Q: What does r2SCAN give for substitutional Ir on the Ni site (Ir_{Ni}) in B20 NiSi (space group P213, No. 198) (1 out of 16)?
A: The cell parameter a is 4.483 angstrom, the avg. dopant–NN distance (7 neighbors) is 2.462 angstrom and the per-atom volume change ΔV/V0 is 1.271 %.

Q: What does HSE06@PBE give for a (0001) film of SiO2 (about 7 Å thick, with S for the outermost O)?
A: The conduction band minimum below the vacuum level is 3.78 eV.

Q: What does PBE give for a neutral Re-site vacancy (V_{Re}) in hexagonal Re3As2S3 (space group P-62m, No. 189) (24-atom supercell, elemental reference states) (remark: doubtful: it includes the strain energy of another functional's geometry)?
A: The ΔEf is -1.19 eV.

Task: estimate the PBE result for a neutral Ti-site vacancy (V_{Ti}) in B27 TiSi (in the titanium-rich limit, using a cell of 32 atoms) (remark: doubtful: it includes the strain energy of another functional's geometry).
Answer: ΔEf 3.21 eV

Task: estimate the PBEsol result for substitutional Hf on the vanadium site (Hf_{V}) in orthorhombic VTiSi2 (space group Cmmm, No. 65) (1 out of 8).
Answer: mean density of states in a window of roughly ±0.4 eV centred on EF 0.708 states/eV per atom

Q: What does r2SCAN+D3(BJ) give for a neutral Br-on-Cl antisite (site 2 of 2) in a sheet of Zr4N4Cl3Br (36-atom cell, from the pure elements) (remark: doubtful: it includes the strain energy of another functional's geometry)?
A: The ΔEf is 0.40 eV.

Q: What does SevenNet-0 (machine-learned potential) give for Rh2O3(II)-type Al2O3?
A: The heat of formation is -2.96 eV atom⁻¹.
Measurements on Al2O3 (α, R-3c) find a formation enthalpy of -1675.7 kJ/mol.

Q: What does PBE give for tetragonal BaSr2Sc2S6 (space group I4mm, No. 107)?
A: The hole effective mass mh* harmonically averaged over directions is 0.590 m_e.

Task: estimate the HSE06@PBE result for a neutral Se vacancy (site 1 of 4) in WMo3Se8 (space group P-6m2) (36-atom cell).
Answer: computed maximum gap around the Fermi energy 1.198 eV and computed occupied-unoccupied gap 1.198 eV

Task: estimate the r2SCAN+rVV10 result for the (010) surface of FeB4 (space group Pnnm) (7.9 Å film).
Answer: computed band-gap energy 0.00 eV
In the lab, bulk FeB4 (Pnnm) shows a band gap of 0 eV (a metal, no gap).

Task: estimate the PBEsol result for a (001) slab of orthorhombic GaAl2As3 (space group Immm, No. 71) (5.6 Å thick film).
Answer: nearest-neighbor distance averaged over all atoms 2.595 angstrom, film thickness (nucleus to nucleus) 3.847 angstrom and separation of the closest pair of atoms 2.553 angstrom

Q: What does r2SCAN give for the (111) surface of L12 MnPt3 (space group Pm-3m) (11.2 Å film)?
A: The workfunction is 5.16 eV.